Simulation summary

[r2SCANh] LiSr₃AlSb₂Se₂ (#10): heat of formation = -1.54 eV atom⁻¹
[r2SCAN+rVV10] SbAsO3 (P21/c), (010) surface: surface energy = 0.15 J m-2
[PBEsol ΔSCF, scaled to measurement] SrAlSiN₃ (#9): estimated energy of the first Ce³⁺ 4f–5d absorption band = 2.93 eV
[r2SCAN+rVV10] ludwigite-type Mg₂InO₂(BO₃), (101) facet (remark: may be polar): surface energy = 1.52 J m-2
[r²SCAN] ErPt₂ Laves phase (211): surface energy = 1.71 J m-2
[HSE06] GeMo₂O₈ (#58): magnetization M = 0.00 Bohr magnetons per atom
[r²SCAN] PtRhO2 (R-3m): cell volume per atom = 11.9 Å3/atom
[r²SCAN] SrCN₂ (112) (#140): IP = 4.19 eV
[HSE06] BeWN₂ (#58): computed direct band gap = 2.42 eV, computed band gap including spin-orbit coupling = 1.83 eV
[r2SCAN+rVV10] Ta4W2Re2O23 (R32): heat of formation = -2.44 eV atom⁻¹
[r²SCAN] CaBe₅N₄ (#82): cell volume per atom = 7.7 Å3/atom
[r²SCAN] Sc₂GeS₄ (#227): density = 3.07 g/cm^3, formation energy with respect to competing phases = 84 meV/atom, cohesion energy = 4.95 eV atom⁻¹
[r²SCAN] Co16Ni13 (I-43m): shear modulus G = 62 GPa, modulus of elasticity in tension = 171 GPa
[r²SCAN] Rb₄Ba₄TiNb₂WO₁₅(O₂) (#1): heat of formation = -2.74 eV atom⁻¹
[r²SCAN] TiMo5HTe8 (P31), (10-11) surface: surface energy = 0.30 J m-2
[r²SCAN] Ba₁₂Pd₂₃B (#156): heat of formation = -0.59 eV atom⁻¹
[HSE06] Ag2Ge2O7 (C2/c): computed direct band gap = 1.86 eV
[r²SCAN] NbSbO₅ (#9): density = 5.93 g/cm^3, formation energy with respect to competing phases = 8 meV/atom, cohesion energy = 5.48 eV atom⁻¹
[r²SCAN] CdZnBe₂O₄ (#7): heat of formation = -2.14 eV atom⁻¹
[r2SCAN+U] BeV₂O₆ (#2): heat of formation = -2.42 eV atom⁻¹
[r²SCAN] Zn₂In₂N₃ (#164): shear modulus G = 35 GPa, modulus of elasticity in tension = 96 GPa
[r2SCAN+rVV10] Pt3Te7 (P-3), (01-11) surface: work function = 4.85 eV
[r²SCAN] BeHf₅N₃ (#156): cell volume per atom = 13.8 Å3/atom
[r2SCAN+rVV10] Cu₂BeGeS₄ (#121): density = 4.12 g/cm^3, formation energy with respect to competing phases = 24 meV/atom, cohesion energy = 4.17 eV atom⁻¹
[r2SCAN+D4] Pt₅Bi₂Sb₄ (#164): density = 12.70 g/cm^3, formation energy with respect to competing phases = 16 meV/atom, total DOS at the Fermi energy = 0.43 per eV per atom
[r2SCAN+U] Fe₅V(PO₄)₆ (#146): density = 3.47 g/cm^3, formation energy with respect to competing phases = 26 meV/atom
[HSE06] Ca7Ge2S6 (R-3m): computed direct band gap = 0.63 eV, computed band gap including spin-orbit coupling = 0.27 eV
[r²SCAN] TlAgSe₂ (#63): heat of formation = -0.10 eV atom⁻¹
[r²SCAN] LiNb₇O₁₂ (#14): density = 5.58 g/cm^3, formation energy with respect to competing phases = 63 meV/atom, cohesion energy = 6.62 eV atom⁻¹
[r²SCAN] Sc2Co2Sn (P4/mbm): heat of formation = -0.37 eV atom⁻¹
[HSE06] monoclinic Ag₃VO₄: computed direct band gap = 2.46 eV
[r²SCAN] Au₃Ti₆N₄ (#160): minimum plasma frequency over all directions = 0.90 eV, maximum plasma frequency over all directions = 2.42 eV, ħω_p,a = 2.42 eV, plasma frequency for light polarized along b = 2.42 eV, c-axis plasma energy ħω_p = 0.90 eV, √⟨v_F²⟩ = 2.16 10⁵ m/s